With LDA, we obtain for a (001) slab of stishovite (silicon(IV) oxide) in #136 (t_film = 9.4 Å) a conduction band minimum below the vacuum level of 4.39 eV. In the lab, SiO2 (amorphous) shows an electron affinity of 0.9 eV (300 K, approximate).
With revTPSS, we obtain for the Al3NAs2 (100) surface in #119 (t_film = 9.4 Å) a conduction band minimum below the vacuum level of 4.29 eV.
Calculations on the (100) surface of β-Ga2O3 in C2/m (6.0 Å film) with PW91 yield a conduction band minimum below the vacuum level of 4.84 eV. As measured, the (100) surface of Ga2O3 (C2/m) has an electron affinity of 4 eV (single crystal, (100) face, photoemission spectroscopy).
Calculations on the SnGe2STe2 (010) surface in #8 (t_film = 4.2 Å) with PBE yield a conduction band minimum below the vacuum level of 3.83 eV.
Calculations on the 2H-aluminum monophosphide (10-10) surface (t_film = 16.7 Å) with PBEsol yield a conduction band minimum below the vacuum level of 3.94 eV.
Calculations on the zinc-blende gallium mononitride (110) surface in #216 (t_film = 6.4 Å) with PBEsol yield a conduction band minimum below the vacuum level of 4.30 eV. When GaN (wurtzite, P63mc) is measured, the electron affinity is 4.2 eV.
With LDA, we obtain for a sheet of SnSSe in P21/m (2 layers) a conduction band minimum below the vacuum level of 5.54 eV.
With r2SCAN+D3(BJ), we obtain for a 2D form of MoSSe in #164 (3-layer stack) (remark: doubtful) a conduction band minimum below the vacuum level of 4.44 eV.
With PBE, we obtain for a (001) slab of magnesium titanium trioxide (MgTiO3) in #12 (t_film = 17.8 Å) a conduction band minimum below the vacuum level of 5.81 eV.
With PBE+D3(BJ), we obtain for the GaTlZnO4 (11-20) surface in #160 (t_film = 8.5 Å) a conduction band minimum below the vacuum level of 5.42 eV.
Calculations on the Cd2SSe (11-20) surface in #156 (t_film = 8.6 Å) with revPBE+D3(BJ) yield a conduction band minimum below the vacuum level of 4.02 eV.
Calculations on the GaInP2 (100) surface in #31 (t_film = 6.0 Å) with HSE06@PBE yield a conduction band minimum below the vacuum level of 4.55 eV.